According to r2SCAN+rVV10, Zn2HgCl6 (C2) has an atomic volume of 25.5 Å³ per atom.

According to DFT (r2SCAN), SnHfSr2O6 (P21/m) has an atomic volume of 13.5 Å³ per atom.

At the DFT (r2SCAN) level, HgKCl (Cmcm) shows an atomic volume of 31.4 Å³ per atom.

At the DFT (r2SCAN) level, Ni2KS3 (Cmcm) shows an atomic volume of 21.1 Å³ per atom.

At the DFT (r2SCAN) level, TiCaO3 (R3c) shows an atomic volume of 11.3 Å³ per atom. In the lab, TiCaO3 (Pnma) shows a volume of 11.17 Å³/atom (diffraction).

At the DFT (r2SCAN) level, ZrP2 (Pnma) shows an atomic volume of 16.8 Å³ per atom. Experimentally, it has a volume of 16.69 Å³/atom (diffraction).

At the DFT (PBEsol) level, Li3BaCd2 (P6/mmm) shows an atomic volume of 24.9 Å³ per atom.

According to DFT (r2SCAN), NaAlS2 (I-42d) has an atomic volume of 22.5 Å³ per atom.

At the DFT (r2SCAN) level, ThHfCN4 (P3m1) shows an atomic volume of 14.4 Å³ per atom.

According to DFT (r2SCAN), Pb2AgY (P4/mmm) has an atomic volume of 25.3 Å³ per atom.

At the DFT (r2SCAN) level, BiLiO2 (Ibam) shows an atomic volume of 14.7 Å³ per atom. In experiments on it, the volume is 14.51 Å³/atom (diffraction).

According to hybrid DFT (HSE06), low-pressure Mg3BN3 has an atomic volume of 12.4 Å³ per atom. Measurements on Mg3BN3 (P63/mmc) find a volume of 12.46 Å³/atom (diffraction).

According to r2SCAN+rVV10, CdK6Te4 (P63mc) has an atomic volume of 39.3 Å³ per atom.

According to r2SCAN+rVV10, chalcopyrite SnCdAs2 has an atomic volume of 28.0 Å³ per atom.

At the DFT (r2SCAN) level, rock-salt TbSe (Fm-3m) shows an atomic volume of 24.0 Å³ per atom. Measurements on it find a volume of 23.65 Å³/atom (diffraction).

According to DFT (r2SCAN), CaThSe2 (I41/amd) has an atomic volume of 26.0 Å³ per atom.